First-principles data

triclinic Co2 F12 K5 [P-1, triclinic] by r2SCAN+U => theoretical min. direct gap 1.04 eV
rhombohedral Ac3 B1 N4 [R-3c, rhombohedral] by r2SCANh => theoretical min. direct gap 1.94 eV, bandgap calculated with spin–orbit coupling (SOC) 1.90 eV, crystallographic density Dx 9.21 g/cc, formation energy with respect to competing phases 59 meV atom⁻¹
rhombohedral Be2 N2 Zn1 [R3m, rhombohedral] by HSE06 => theoretical min. direct gap 3.63 eV, crystallographic density Dx 4.54 g/cc
monoclinic B2 Mg1 O6 Sr2 [C2/m, monoclinic] by PBE => theoretical min. direct gap 4.61 eV [expt.: optical gap = 7.21 eV (single crystal, UV cut-off edge in transmission)]
FeSbO4 [I41md] by r2SCANh => theoretical min. direct gap 2.86 eV, crystallographic density Dx 6.12 g/cc [expt.: FeSbO4 (rutile, P42/mnm): density = 6 g/cm³ (powder)]
InSnI3 [R3c] by HSE06 => theoretical min. direct gap 1.73 eV
CoAuCl3 [R-3c] by HSE06 => theoretical min. direct gap 3.13 eV
triclinic B26 Be7 [P1, triclinic] by r2SCANh => theoretical min. direct gap 1.16 eV, crystallographic density Dx 2.33 g/cc
rhombohedral scandium(III) bromide (ScBr3) [R-3, rhombohedral] by HSE06 => theoretical min. direct gap 4.41 eV [expt.: optical gap = 3.5 eV (p to d band edge, approximate, optical absorption)]
orthorhombic I2 La1 O2 Y1 [Pmma, orthorhombic] by HSE06+D3 => theoretical min. direct gap 4.53 eV, crystallographic density Dx 6.00 g/cc, formation energy with respect to competing phases 12 meV atom⁻¹
monoclinic B1 Mn1 O3 [C2/c, monoclinic] by HSE06 => theoretical min. direct gap 2.91 eV, crystallographic density Dx 4.17 g/cc
LaPdBi [F-43m] by HSE06 => theoretical min. direct gap 0.96 eV